Computed values

## orthorhombic MnGeO$_{3}$ (Pbca)
vdW-DF2 results
formation energy: -1.72 eV/atom

## orthorhombic Pd$_{2}$Al (Pnma)
B3LYP results
formation energy: -0.97 eV/atom

## C14 ZrAl$_{2}$ (P6$_{3}$/mmc)
SCAN results
formation energy: -0.59 eV/atom
measured: formation enthalpy = -40.8 kcal/mol (298 K)

## orthorhombic PrLuSe$_{3}$ (Cmcm), at the r2SCAN+rVV10 geometry
PBE0 results
remark: 4f levels left out
calculated band gap: 1.73 eV
measured: band gap = 1.56 eV (powder, diffuse reflectance)

## CsB3O5 (P212121)
DFT (PBE) results
volume: 14.5 Å³/atom
measured: volume = 13.49 Å³/atom (diffraction)

## orthorhombic SiSe$_{2}$ (Ibam), at the r2SCAN+rVV10 geometry
HSE06 with spin-orbit coupling results
calculated band gap: 2.63 eV
measured: SiSe2 (phase not stated): band gap = 2.4 eV

## hexagonal Ti$_{5}$Ge$_{3}$ (P6$_{3}$/mcm)
DFT (PBEsol) results
formation energy: -0.77 eV/atom
measured: formation enthalpy = -558 kJ/mol (give or take 0.052, by the third law with an estimated entropy, at 298 K, by Knudsen effusion mass spectrometry)

## orthorhombic CuSe$_{3}$Br (Pmna)
optB86b-vdW, Reuss's bound, as under hydrostatic pressure results
bulk modulus: 17 GPa

## AuCd-type MoPt
PET-OMat (a learned potential that was trained on PBE), at its own relaxed structure and not DFT's results
formation energy: -0.34 eV/atom

## orthorhombic Ag$_{2}$GeS$_{3}$ (Cmc2$_{1}$)
RPBE results
lattice constant a: 12.208 Å
lattice constant b: 7.179 Å
lattice constant c: 6.624 Å
measured: a = 11.791, b = 7.079, c = 6.344 Å (diffraction, on the paper's own axes)

## rutile MgF$_{2}$ (P4$_{2}$/mnm)
DFT (r2SCAN) results
static dielectric constant: 5.1
measured: static permittivity = 5.5

## monoclinic LiNb$_{3}$O$_{8}$ (P2$_{1}$/c)
revPBE results
volume: 12.2 Å³/atom
measured: volume = 11.39 Å³/atom (diffraction)

## monoclinic MoO2 (P21/c)
DFT (PBE) results
magnetic moment: 0.00 μB/atom

## orthorhombic Mg$_{10}$Si$_{3}$O$_{14}$(OH)$_{4}$ (Pnn2)
PET-MAD, Reuss's bound at 300 K, on a structure that the potential relaxed and DFT didn't results
bulk modulus: 136 GPa
measured: Mg10Si3O14(OH)4 (superhydrous phase B, Pnnm): bulk modulus = 132 GPa (isothermal, P-V-T fit with K' fixed at 5.8, Au pressure scale, in situ X-ray diffraction)

## monoclinic Na$_{7}$Co$_{2}$O$_{6}$ (C2/c)
vdW-DF3-opt2 results
lattice constant a: 14.673 Å
lattice constant b: 5.709 Å
lattice constant c: 10.498 Å
cell angle β: 105.47 degrees

## MnP-type NiSi (Pnma)
AM05 results
elastic constant C33: 250 GPa
elastic constant C44: 122 GPa
elastic constant C66: 146 GPa